Computed values

Cd3Mg2Te6Zn [No. 21], +0.5% uniaxial strain along [100] / r²SCAN / cell volume per atom 33.6 Å3/atom
1T-niobium ditelluride [No. 164] / r2SCAN+rVV10 / cell volume per atom 27.1 Å3/atom [experiment: NbTe2 (C2/m): volume = 26.20 Å³/atom (diffraction)]
purple plague (Al2Au) [Fm-3m] / PET-OMat-S (machine-learned potential) / cell volume per atom 18.5 Å3/atom [experiment: volume = 18.00 Å³/atom (diffraction)]
hexagonal tungsten disulphide, -1.5% biaxial strain in the (0001) plane / r2SCAN+rVV10 / cell volume per atom 17.7 Å3/atom [experiment: unstrained WS2 (P63/mmc): volume = 17.68 Å³/atom (diffraction)]
GeSi7C8 [P3m1] / SevenNet-0 (machine-learned potential) / cell volume per atom 10.7 Å3/atom
BiNbO6Sr2 [No. 123] / MACE-MPA-0 (machine-learned potential) / cell volume per atom 15.6 Å3/atom
PtCu2 [C2/m], +3% biaxial strain in the (001) plane / PET-MAD-S 1.6 (machine-learned potential) / cell volume per atom 13.4 Å3/atom
CdTe3Zn2 [No. 186] / PBE+D3(BJ) / cell volume per atom 30.0 Å3/atom